Computed values

GeSiO4 in Cmmm, uniaxially strained by +2% along [001], zero transverse strain by PBE+D3(BJ) => energy relative to the unstrained cell 5.906 meV/atom, uniaxial stress, positive in tension 11.11 GPa
GaAl3O6 (gallium aluminum oxide) in R3, -1% strain applied along the [11-20] axis by DFT (PBEsol) => energy relative to the unstrained cell 1.088 meV/atom, uniaxial stress, positive in tension -3.679 GPa
ScAlO3 (scandium aluminum oxide) in C2/c by MACE-MPA-0 (machine-learned potential) (remark: without LO-TO splitting) => highest zone-center phonon frequency 733 cm⁻¹
TaReS4, sheet by RPBE => electron affinity 4.41 eV
SrAl2SnO6 in I-42m, at 6 GPa by DFT (PBEsol) => computed smallest direct gap 0.983 eV
Al-Nb-Ru compound AlNbRu2 in P4/mmm by DFT (PBE) => resistivity times mean free path, ρλ (mean over directions) 20.21 10⁻¹⁶ Ω m², resistivity times mean free path, ρλ (in the basal plane) 16.22 10⁻¹⁶ Ω m², resistivity times mean free path, ρλ (along c) 39.75 10⁻¹⁶ Ω m², Poisson's ratio (Hill average) 0.290, longitudinal speed of sound in a polycrystal 6.361 km/s, transverse speed of sound in a polycrystal 3.459 km/s
KYS2 in R-3m, +0.5% uniaxial strain along [11-20] by DFT (PBEsol) => hole mass (harmonic mean over directions) 0.540 m_e, energy relative to the unstrained cell 0.138 meV/atom, uniaxial stress, positive in tension 0.395 GPa
ZrSi5N8 in I-4 by DFT (PBE) => lattice constant a 6.715 Å, lattice constant c 6.657 Å, density 3.802 g/cm³, mean distance to the nearest neighbour 1.768 Å, shortest distance from N to its first shell of neighbours 1.715 Å, longest distance from N to its first shell of neighbours 1.826 Å
S in C2/m by DFT-LDA => volume 16.6 Å³ per atom [expt.: S (Fddd): volume = 25.78 Å³/atom (diffraction)]
SrCaCu2O4 (strontium calcium copper oxide) in P4/mmm, under biaxial strain of -3% in the (110) plane, other dimensions fixed by DFT (PBEsol) => density of states within about 0.2 eV of the Fermi level 0.172 states/eV per atom, mean in-plane stress, positive in tension -10.28 GPa
Co2RuAl in Fm-3m by PET-OMat-S (machine-learned potential) => volume 12.5 Å³ per atom
In2PAs in I-42d, +1.5% strain applied along the [001] axis by DFT (PBE) => mean transverse strain -0.517 %
Y2AlCoO6 (yttrium aluminum cobalt oxide) in P-6m2 by r2SCAN meta-GGA (remark: not the ground state) => density of states within about 0.2 eV of the Fermi level 0.314 states/eV per atom, spin polarisation near the Fermi level -99.90 %, largest spin moment on one atom 2.850 μB
WMo3S8 in Pmm2, +2.4% biaxial strain in the (010) plane by optB88-vdW => computed band gap 0.56 eV
Hf2TaSe6 (hafnium tantalum selenide) in P-3m1 by optB88-vdW => density of states within about 0.2 eV of the Fermi level 0.285 states/eV per atom
SnC (tin carbide) in P63mc, -1.6% strain applied along the [1-100] axis by PET-MAD-S 1.6 (machine-learned potential) => energy relative to the unstrained cell 2.908 meV/atom, uniaxial stress, positive in tension -3.621 GPa
Th-Al compound ThAl in Cmcm by DFT (PBEsol) => density of states within about 0.2 eV of the Fermi level 1.010 states/eV per atom, mean Fermi velocity 3.500 10⁵ m/s, shear modulus (Hill average) 33.98 GPa, Young's modulus (Hill average) 88.49 GPa, Poisson's ratio (Hill average) 0.302, longitudinal speed of sound in a polycrystal 3.795 km/s
Zr2CSi in Pmmn, at a pressure of 4.5 GPa by r2SCAN meta-GGA => density of states within about 0.2 eV of the Fermi level 0.223 states/eV per atom
SnGe7 (tin germanide) in Cm, +1% isotropic strain within the (001) plane by DFT (PBE) => volume 26.1 Å³ per atom
Li9P2N in R-3m, +1.5% isotropic strain within the (10-10) plane by MACE-MPA-0+D3(BJ) (machine-learned potential) => volume 16.2 Å³ per atom
InGaAlP3 (indium gallium aluminum phosphide) in P3m1 by DFT (PBEsol) => lowest optical phonon at the zone centre (negative if imaginary) 57.76 cm⁻¹
Ti-Ta-Co compound TiTaCo6 in P4/mmm, +3.6% strain applied along the [100] axis by DFT-LDA => volume 11.1 Å³ per atom
Zr3CN2 in C2/m, C2/m ordering, 50% unlike pairs by vdW-DF-cx => density of states within about 0.4 eV of the Fermi level 0.288 states/eV per atom, energy relative to the C2/m order with 44% unlike pairs 0.693 meV/atom
AlTaC2 (aluminum tantalum carbide) in P3m1 by DFT (PBE) => density of states within about 0.4 eV of the Fermi level 0.100 states/eV per atom